Simulation summary

| compound | space group | system | experiment | functional | formation energy from the elements [eV atom⁻¹] |
|---|---|---|---|---|---|
| orthorhombic Nb$_2$Ba$_2$TeO$_{10}$ | #61 | - | - | r²SCAN | -2.7 |
| L10 MnPd | P4/mmm | - | - | r²SCAN | -0.5 |
| tetragonal IrNi$_4$ | #87 | - | - | r²SCAN | 0.0 |
| monoclinic LiSi$_2$P$_3$ | #9 | - | - | LAK | -0.4 |
| CaHfS3 | Pnma | - | - | r²SCAN | -2.0 |
| triclinic V$_2$CuO$_6$ | #2 | - | - | r²SCAN+U | -2.0 |
| CuGeAsSe | R3m | - | - | r²SCAN | -0.2 |
| orthorhombic Cu$_3$Co$_{13}$ | #38 | - | - | r²SCAN | 0.1 |
| tetragonal Na$_3$PS$_4$ | #114 | - | - | r²SCAN+rVV10 | -1.1 |
| Sr2OTe | P4/nmm | - | - | HSE | -2.1 |
| rhombohedral AlYCO | #166 | - | - | r²SCAN | -1.8 |
| MgCr2S4 | Fd-3m | - | - | r²SCAN+rVV10 | -1.3 |
| LiSbO3 | R-3 | - | - | r²SCAN | -1.8 |
| CaSbO2I | P21/m | - | - | r²SCANh | -2.0 |
| orthorhombic AlNi$_2$Lu$_2$ | #71 | - | - | r²SCAN | -0.6 |
| tetragonal ZnCa$_2$N$_2$ | #139 | - | formation enthalpy -379 kJ/mol, or -0.785 eV/atom (298 K, calorimetry) | r²SCAN | -0.9 |
| Ti2FeRh5B2 | P4/mbm | - | - | r²SCAN | -0.6 |
| rhombohedral Cd$_3$Sm$_4$ | #148 | - | - | r²SCAN | -0.3 |
| monoclinic C$_6$H$_2$N$_2$TeBr$_2$ | #14 | - | - | r²SCAN | 0.2 |
| rhombohedral Au$_{17}$Ba$_2$ | #166 | non-spin-polarized | - | r²SCAN | -0.3 |
| orthorhombic Zn$_6$Ni$_6$Y | #71 | - | - | r²SCAN | -0.3 |
| orthorhombic BiRaO$_2$Br | #63 | - | - | r²SCAN+rVV10 | -2.1 |
| hexagonal Mn$_3$W$_2$Si | #194 | - | - | r²SCAN | -0.1 |
| cubic NbO | #221 | - | formation enthalpy -406 kJ/mol (defect NaCl type) | r²SCAN | -2.2 |
| AlSiS | R-3m | - | - | r²SCAN+rVV10 | -0.7 |
| trigonal AlCo$_2$ | #164 | - | - | r²SCAN | -0.3 |
| CrGe | P213 | - | - | r²SCAN | 0.1 |
| rhombohedral Sr$_6$P$_3$N | #148 | - | - | r²SCAN | -1.1 |
| kagome Fe3Sn2 | R-3m | - | - | r²SCAN+rVV10 | 0.0 |
| monoclinic Al$_4$Mn$_3$Si$_2$ | #5 | - | - | r²SCAN | -0.2 |
| monoclinic CrP$_2$O$_7$ | #4 | - | - | HSE | -2.1 |
| tetragonal RuHfSr$_2$O$_6$ | #87 | - | - | r²SCAN | -2.8 |